DFT results

Cd4S3Se [R-3m], at 1.5 GPa by GGA-PBE → a 3.906 angstrom, length of lattice vector c 38.35 angstrom, D_calc 6.144 g cm⁻³, mean NN distance 2.754 angstrom, avg. NN distance at the Cd site (6 neighbors) 2.764 angstrom
ordered Sc0.375In0.25Al0.375N [Cm, no. 8], (010) in-plane biaxial strain of +2.25%, no out-of-plane cell relaxation by GGA-PBE → mean NN distance 2.116 angstrom, minimum first-shell coordination distance d_min of In 2.252 angstrom, maximum first-shell bond length around indium 2.421 angstrom
NbLaBa2O6 [C2/m, no. 12], (001)-plane biaxial strain: -3.6% by r²SCAN (remark: doubtful) → electron band mass 0.83 m0
ordered Hf0.25Zr0.75N [Cmmm, no. 65] by GGA-PBEsol → cell volume per atom 11.7 Å3/atom
NbTaC [P3m1, no. 156], uniaxial strain ε = -3% along [0001] by GGA-PBE → near-Fermi-level density of states (DOS, window half-width ≈ 0.4 eV) 0.406 states/eV per atom, total energy per atom referenced to zero strain 16.94 meV/atom, stress along the uniaxial loading direction (positive for tension) -12.62 GPa
Cr2ThB6 [Immm, no. 71], uniaxial strain ε = -1% along [001] by r²SCAN → near-Fermi-level density of states (DOS, window half-width ≈ 0.2 eV) 0.316 states/eV per atom, total energy per atom referenced to zero strain 1.566 meV/atom, stress along the uniaxial loading direction (positive for tension) -5.314 GPa
ordered Sb2Se0.5Te2.5 [Cm, no. 8], under an applied pressure of 4 GPa by PBE+D3(BJ) → maximum first-shell bond length around antimony 3.128 angstrom, volumetric strain -8.827 %
NiMnCoFe [Pmmm, no. 47], keeping the FeCoPtNi lattice by vdW-DF-cx → magnetic moment per atom 1.85 μB per atom [experiment: unstrained NiMnCoFe (fcc, Fm-3m): saturation moment per atom 0.19 μB (as-cast, not at 0 K)]
ordered AlP0.5Sb0.5 [R3m, no. 160] by GGA-PBE (remark: without LO-TO splitting) → highest phonon wavenumber at q = 0 (without LO–TO splitting) 404 cm⁻¹
melilite-type MgSr2Ge2O7 by GGA-PBEsol → heat of formation -2.49 eV per atom
TiBaO3 [Pm-3m, no. 221], keeping the PbTiO3 lattice by HSE → computed electronic band gap 3.30 eV [experiment: unstrained TiBaO3 (Pm-3m): band gap 3.41 eV (thermal gap from high-temperature equilibrium conductivity (above 600 C), conductivity minimum vs PO2)]
wurtzite InAs by GGA-PBE → cell volume per atom 29.4 Å3/atom [experiment: InAs (F-43m): volume 27.79 Å³/atom (diffraction)]